DFT results

compound & symmetry & system & experiment & functional & remark & result \\
\hline
Zr₃NS₄O₁₇F₅ & P1 & start: HSE06 & - & G0W0 from HSE06 & - & min. E_g^dir (G0W0, HSE06 start) 5.67 eV; excess of the smallest direct quasiparticle bandgap over the fundamental one in one-shot GW from HSE06 0.01 eV \\
CuYLa₂O₅ & R3m & - & - & r²SCAN & - & V/N 16.5 Å^3/atom \\
Ta2VO7 & C2 & - & - & r²SCAN+U+rVV10 & - & D_calc 6.65 g cm⁻³; E_compound − E_competing phases 61 meV per atom \\
Ga₇Ge₂ & P1̄ & - & - & r²SCAN & - & V/N 20.5 Å^3/atom \\
Mn₂Mo₂NbC & P4₁2₁2 & double counting: fixed, bands: r2scan, kelvin: 600 & - & r²SCAN+DMFT at 600 K with a fixed double counting, paramagnetic & - & DMFT bandgap E_g in the PM phase 0.0 eV; long-time μ_loc (DMFT) 1.84 Bohr magnetons; instantaneous on-site magnetic moment m_inst (DMFT) 2.73 Bohr magnetons \\
Li5Al2CrNb2O10 & R-3m & - & - & r²SCAN & - & D_calc 4.61 g cm⁻³; E_compound − E_competing phases 9 meV per atom; E_coh 5.70 eV per atom \\
Zn3HfPN5 & Pmmn & - & - & r²SCAN+rVV10 & - & ΔE_f -0.54 eV per atom \\
Co₄Ba₃NaN₄ & Pma2 & - & - & r²SCAN & - & net magnetization 0.00 μB/atom \\
NbScSe₄ & C2/m & - & - & r²SCAN+rVV10 & - & maximum local magnetic moment 0.26 Bohr magnetons; μ_0M 0.00 T; unsigned degree of spin polarisation at E_F 0.00 %; lowest energy among non-FM spin configurations, referenced to FM -6 meV per magnetic atom \\
Si3S7 & P-1 & - & - & r²SCAN+rVV10 & - & net magnetization 0.00 μB/atom \\
AgIr₂Cr & C2/m & - & - & r²SCAN & - & maximum local magnetic moment 2.67 Bohr magnetons; μ_0M 0.00 T; unsigned degree of spin polarisation at E_F 0.00 % \\
WTi₂O₆ & Pmn2₁ & - & - & r²SCAN+U & - & D_calc 5.34 g cm⁻³; E_compound − E_competing phases 153 meV per atom \\
SnCo₂NiO₆ & P1̄ & - & - & r²SCAN+U+rVV10 & - & ΔE_f -1.33 eV per atom \\
RuScCaSrO₆ & P2₁ & - & - & r²SCAN & - & V/N 12.3 Å^3/atom \\
MgZn2Be2Te5 & Pc & - & - & r²SCAN+rVV10 & - & ΔE_f -0.58 eV per atom \\
WZrO₅ & P2₁/c & - & - & r²SCAN+rVV10 & - & calculated minimum direct energy gap 3.27 eV \\
V₂SiSe₅ & P1̄ & - & - & r²SCAN+rVV10 & - & D_calc 4.76 g cm⁻³; E_compound − E_competing phases 46 meV per atom; E_coh 4.30 eV per atom; DOS at E_F 0.19 per eV per atom \\
InCu₃O₃ & P1̄ & - & - & r²SCAN+rVV10 & - & V/N 12.2 Å^3/atom \\
Au₅Ti₃Sr & C2/m & - & - & r²SCAN & - & V/N 19.1 Å^3/atom \\
CoSr₂N₂ & I4/mmm & double counting: fixed, bands: r2scan, kelvin: 600 & - & r²SCAN+DMFT at 600 K with a fixed double counting & - & DMFT magnetic-ion character of the band-edge states (lesser of the two edge values, 0 if there is no gap or a broad band defines it) 24 % \\
BiMo₃ & Pm3̄n & - & - & r²SCAN+rVV10 & - & ΔE_f 0.49 eV per atom \\
AgSbTe₃ & C2/m & - & - & r²SCAN+rVV10 & - & V/N 30.7 Å^3/atom \\
SrCoMnN2 & P2/c & - & - & r²SCAN & - & D_calc 5.65 g cm⁻³; E_compound − E_competing phases 143 meV per atom; E_coh 4.39 eV per atom; DOS at E_F 0.08 per eV per atom \\
In₂SiO₅ & P2₁/c & - & - & r²SCAN & - & D_calc 5.70 g cm⁻³; E_compound − E_competing phases 37 meV per atom; E_coh 5.23 eV per atom \\
Ni₉N & P4/mmm & - & - & r²SCAN & the magnetic order is undecided & maximum local magnetic moment 0.85 Bohr magnetons; μ_0M 0.61 T; unsigned degree of spin polarisation at E_F 67 %; lowest energy among non-FM spin configurations, referenced to FM 0.0 meV per magnetic atom \\
PtMgCa₄Si₂ & I4/mcm & - & - & r²SCAN & - & DOS asymmetry about the Fermi level (excess of states just below over just above) -54 %; lesser of the two DOS values on either side of the Fermi level 0.08 per eV per atom \\
CdNaAs & P4/nmm & compare: structure & CdNaAs (Pnma): volume 22.71 Å³/atom (diffraction) & RPBE & - & V_0 (RPBE) 25.40 Å^3/atom; energy of formation E_f at the RPBE level -0.348 eV per atom \\
Al₃Mn₄Si₅ & C2 & - & - & r²SCAN & - & bulk modulus 152 GPa \\
SnMoBa₂As₄ & P1̄ & - & - & r²SCAN & - & net magnetization 0.00 μB/atom \\
Sc₂Sr₂O₅ & Immm & - & - & r²SCAN & - & V/N 13.5 Å^3/atom \\
La3Mg6Sb7O28 & P-1 & - & - & r²SCAN & - & D_calc 5.67 g cm⁻³; E_compound − E_competing phases 75 meV per atom; E_coh 5.03 eV per atom \\
PdBa₂ & P3̄m1 & - & - & optB86b-vdW & - & V/N 43.6 Å^3/atom \\